Simulation summary

In3S4 in Cmmm, -1% uniaxial strain along [010] / DFT-HSE06 / theoretical VBM–CBM gap 0.00 eV
AsSb in C2/m, No. 12 / PBEsol+D3(BJ) / density of electronic states g(E) within roughly 0.2 eV on either side of the Fermi level 0.087 states/eV per atom
Ag7Co2Sn2Sb in P-3m1, at 12 GPa / MS2 / density of electronic states g(E) within roughly 0.4 eV on either side of the Fermi level 0.314 states/eV per atom / spin polarization around the Fermi energy -30.90 % / highest spin magnetic moment among all atomic sites 1.696 μ_B
K5AuP2 in R-3m / DFT-PBEsol (remark: doubtful) / total (electronic + ionic) dielectric constant 14.7
C₉H₃BCl₄F₂N₂ in P1̄, No. 2 / r2SCAN+D4 (remark: doubtful) / CBM effective mass 3.10 m₀
HgPtF6 in R-3 / DFT-PBEsol / median optical transition energy 6.185 eV
C₁₈H₁₀F₂N₂Se₄ in P1̄, No. 2 / rVV10 / density of electronic states g(E) within roughly 0.4 eV on either side of the Fermi level 0.109 states/eV per atom
Y₃Ni in Cmcm, No. 63 / N12 / density of electronic states g(E) within roughly 0.2 eV on either side of the Fermi level 1.585 states/eV per atom
Ca₅Bi₂OSe in P4/mmm, No. 123 / MACE-MPA-0 (machine-learned potential) / lowest optical-branch frequency at the BZ center (negative for an imaginary mode) 29.40 1/cm
ZrMn₂Pd₉ in P4/mmm, No. 123, +2.4% strain along [100], no Poisson relaxation / DFT-PBEsol / magnetization M 0.71 Bohr magnetons per atom
Li₂HgGeS₂Se₂ in Fmm2, No. 42, under biaxial strain of +2% in the (001) plane / DFT-r2SCAN / E_strained − E_unstrained 3.159 meV per atom / half-trace of the in-plane stress tensor (compression negative) 1.077 GPa
LaPtO4 in P-1 / MS-PBEl (remark: doubtful: it includes the strain energy of another functional's geometry) / enthalpy of formation -1.44 eV/atom
Pt₄NiAl₂Ge₃ in Amm2, No. 38 / DFT-r2SCAN (remark: doubtful: it includes the strain energy of another functional's geometry) / enthalpy of formation -0.36 eV/atom
Au₂GeSe₃ in Cmc2₁, No. 36 / DFT-r2SCAN / harmonic average of the effective mass of holes over crystal directions 0.715 m₀
COTe in R3m, No. 160 / DD-r2SCANH / theoretical VBM–CBM gap 5.52 eV
KSeO4 in P-1 / DFT-PBEsol / lowest optical-branch frequency at the BZ center (negative for an imaginary mode) 45.87 1/cm / mean high-frequency relative permittivity 2.533 / direction-averaged n(0) 1.592
Nb₆Pt₇ in R3̄m, No. 166 / DFT-HSE06 / theoretical VBM–CBM gap 0.00 eV
NiTi in P31m, No. 157, under an applied pressure of 4 GPa / DFT-PBEsol / atomic volume 12.7 Å³ per atom; vs experiment: NiTi (P21/m) at ambient pressure: volume 13.64 Å³/atom (diffraction)
Ag₃AlGa₂S₆ in P31c, No. 159, +0.8% [112̄0] uniaxial strain / B1WC / theoretical minimum direct band gap 2.272 eV
InGe₂Te₃ in Immm, No. 71 / DFT-r2SCAN / atomic volume 27.9 Å³ per atom
La₃Rh₄Sn₄ in Immm, No. 71 / DFT-r2SCAN / volumetric mass density 8.233 g/cm3 / mean nearest-neighbor separation 2.812 Å / lattice parameter a 4.322 Å / lattice parameter b 4.481 Å / cell length c 27.14 Å / first-shell ⟨d⟩ at the Sn site 2.640 Å
MnFeCo3Pd3 in P4mm / MACE-MPA-0 (machine-learned potential) / single-crystal elastic constant C44 96.46 GPa / Poisson's ratio (Hill) 0.318 / polycrystalline P-wave velocity 5.097 km s⁻¹ / transverse acoustic velocity vT in polycrystalline form 2.634 km s⁻¹ / ΘD (elastic) 370.6 K
CsRb2Ag3As2 in R-3m, -3% biaxial strain in the (0001) plane / DD-RSH-CAM / theoretical minimum direct band gap 2.183 eV
MoIrCo in P2₁/m, No. 11 / DFT-PBEsol / enthalpy of formation -0.18 eV/atom